NiWO4 (P2/c) by r²SCAN+D4, with HSE06's ε∞ => static dielectric constant 14.8 [measured: static permittivity = 13.3 (wolframite, ceramic, at microwave frequency)]
Cr3B4 (Immm) by PBE+D3 => spin moment of Cr 0.00 μB
YLF (yttrium lithium fluoride) by DFT (PBE) => lattice constant a 5.231 Å [measured: a = 5.175, c = 10.74 Å (scheelite type)]
delafossite cuprous ferrite by r²SCAN+rVV10 (remark: without LO-TO splitting) => highest zone-center phonon frequency 682 cm⁻¹ [measured: highest zone-centre phonon = 692 cm⁻¹ (delafossite 3R rhombohedral, single crystal, 300 K, polarized micro-Raman)]
Heusler SnHfRu2 by revPBE+D3 => lattice constant a 6.363 Å
CsCl-type TlBr (Pm-3m), on the r2SCAN+rVV10 structure by hybrid DFT (HSE06) => calculated band gap 2.47 eV [measured: band gap = 2.7 eV]
B2 cobalt aluminide by r²SCAN-L => volume 11.3 Å³ per atom
LiIO3 (P63) by r²SCAN0 (remark: of the electrons alone, at long wavelengths) => refractive index 1.77, birefringence 0.122 [measured: refractive index = 1.883 (hexagonal, at 633 nm), size of the birefringence = 0.15 (α, single crystal, approximate, no - ne)]
TiFe (Pm-3m) by PBE+D3 => isotropic shear modulus 108 GPa, isotropic Young's modulus 275 GPa, isotropic Poisson's ratio 0.280, elastic constant C11 415 GPa, elastic constant C12 105 GPa, elastic constant C13 105 GPa [measured: C11 = 310 GPa (B2 (CsCl type), ultrasonic resonance and velocity), C12 = 86 GPa (B2 (CsCl type), ultrasonic resonance and velocity)]
rock-salt RbBr (Fm-3m) by rVV10 => volume 40.4 Å³ per atom [measured: volume = 40.65 Å³/atom (diffraction)]
Mo3Zn2O8 (P6_3mc) by DFT (r2SCAN) => volume 11.0 Å³ per atom [measured: volume = 11.03 Å³/atom (293 K, diffraction)]
L12 Rh3Ta by DFT (PBEsol) => net magnetic moment 0.00 μB per atom
Cu3Au-type Au3Pd by r²SCAN+D4 => volume 16.6 Å³ per atom
RhHf (Pm-3m) by optB86b-vdW => spin moment of Rh 0.00 μB
δ-Y2S3 (P21/m) by HSEsol => calculated least direct gap 2.22 eV [measured: band gap = 2.58 eV (monoclinic)]
3R-cuprous chromite by DFT (LDA) (remark: the highest polar mode's) => TO phonon at Γ 732 cm⁻¹